DFT results

Task: estimate the vdW-DF3-opt2 result for α-Mg.
Answer: second-order elastic constant C33 60.8 GPa, second-order elastic constant C44 16.5 GPa and second-order elastic constant C66 16.5 GPa
Measurements on it find a C33 of 61.7 GPa (hcp, single crystal, 298 K), a C44 of 16.4 GPa (single crystal, 298 K) and a C66 of 16.8 GPa (hcp, single crystal).

Task: estimate the optB88-vdW result for smithsonite (ZnCO3) in R-3c.
Answer: second-order elastic constant C33 152 GPa, second-order elastic constant C44 41.9 GPa and second-order elastic constant C66 68.4 GPa

Task: estimate the r²SCAN+rVV10 result for rutile ZnF2 in P42/mnm.
Answer: second-order elastic constant C33 210 GPa, second-order elastic constant C44 38.5 GPa and second-order elastic constant C66 89.2 GPa
When it is measured, the C33 is 192.2 GPa, the C44 is 39.5 GPa and the C66 is 80.7 GPa.

Q: What does rVV10 give for A15 V3Ge?
A: The second-order elastic constant C33 is 258 GPa, the second-order elastic constant C44 is 48.5 GPa and the second-order elastic constant C66 is 48.5 GPa.
When it is measured, the C44 is 69.55 GPa (A15, single crystal, 298 K).

Q: What does SCAN give for hexagonal Ti5Si3?
A: The second-order elastic constant C33 is 285 GPa, the second-order elastic constant C44 is 98.2 GPa and the second-order elastic constant C66 is 90.3 GPa.
Measurements on Ti5Si3 (P63/mcm) find a C33 of 268 GPa (hexagonal Ti5Si3, 298 K), a C44 of 93 GPa (hexagonal Ti5Si3, 298 K) and a C66 of 89.3 GPa (single crystal, rectangular parallelepiped resonance).

Task: estimate the AM05 result for rock-salt NaBr in Fm-3m.
Answer: second-order elastic constant C33 37.2 GPa, second-order elastic constant C44 9.3 GPa and second-order elastic constant C66 9.3 GPa
In experiments on it, the C44 is 9.7 GPa (rock-salt, single crystal, 293 K).

Q: What does r²SCAN+D4 give for perovskite KZnF3?
A: The second-order elastic constant C33 is 148 GPa, the second-order elastic constant C44 is 37.1 GPa and the second-order elastic constant C66 is 37.1 GPa.
When it is measured, the C44 is 38.1 GPa.

Task: estimate the r²SCAN+U result for olivine Co2SiO4.
Answer: second-order elastic constant C33 307 GPa, second-order elastic constant C44 67.4 GPa and second-order elastic constant C66 53.5 GPa

Task: estimate the vdW-DF2 result for alpha-NbO2.
Answer: second-order elastic constant C33 322 GPa, second-order elastic constant C44 85.9 GPa and second-order elastic constant C66 53.1 GPa
As measured, it has a C33 of 388 GPa (295 K, ultrasonic velocities), a C44 of 94 GPa (single crystal, 293 K) and a C66 of 57 GPa (low-temperature phase (distorted rutile), at low temperature).

Q: What does optB86b-vdW give for pyrite-type MnS2?
A: The second-order elastic constant C33 is 360 GPa, the second-order elastic constant C44 is 79.9 GPa and the second-order elastic constant C66 is 79.9 GPa.

Q: What does revPBE+D3 give for wurtzite BeO?
A: The second-order elastic constant C33 is 485 GPa, the second-order elastic constant C44 is 141 GPa and the second-order elastic constant C66 is 160 GPa.
As measured, BeO (P63mc) has a C33 of 491.6 GPa (wurtzite, 298 K, ultrasonic), a C44 of 147.7 GPa (wurtzite, 298 K, ultrasonic) and a C66 of 167 GPa (hexagonal).

Task: estimate the vdW-DF2 result for cubic Laves phase NbCr2.
Answer: second-order elastic constant C33 258 GPa, second-order elastic constant C44 55.7 GPa and second-order elastic constant C66 55.7 GPa

Task: estimate the r²SCAN+D3 result for Mg2Pb in Fm-3m.
Answer: second-order elastic constant C33 83.3 GPa, second-order elastic constant C44 38.4 GPa and second-order elastic constant C66 38.4 GPa
Measurements on Mg2Pb (Fm-3m) find a C44 of 30.9 GPa.

Task: estimate the B3LYP result for zinc-blende AlP in F-43m.
Answer: second-order elastic constant C33 134 GPa, second-order elastic constant C44 68.6 GPa and second-order elastic constant C66 68.6 GPa

Task: estimate the r²SCAN+D4 result for CeRhIn5 in P4/mmm, #123.
Answer: second-order elastic constant C33 136 GPa, second-order elastic constant C44 46.4 GPa and second-order elastic constant C66 40.6 GPa
As measured, it has a C33 of 141.4 GPa (tetragonal HoCoGa5 type, single crystal, 300 K, resonant ultrasound spectroscopy), a C44 of 43.4 GPa (tetragonal HoCoGa5 type, single crystal, 300 K, resonant ultrasound spectroscopy) and a C66 of 41.8 GPa (tetragonal HoCoGa5 type, single crystal, 300 K, resonant ultrasound spectroscopy).

Task: estimate the PBE result for alpha-Tl.
Answer: second-order elastic constant C33 45.8 GPa, second-order elastic constant C44 7.7 GPa and second-order elastic constant C66 3.8 GPa
Measurements on it find a C33 of 52.8 GPa (single crystal, 300 K), a C44 of 7.2 GPa (hexagonal, single crystal, 298 K) and a C66 of 2.7 GPa (hcp, 300 K).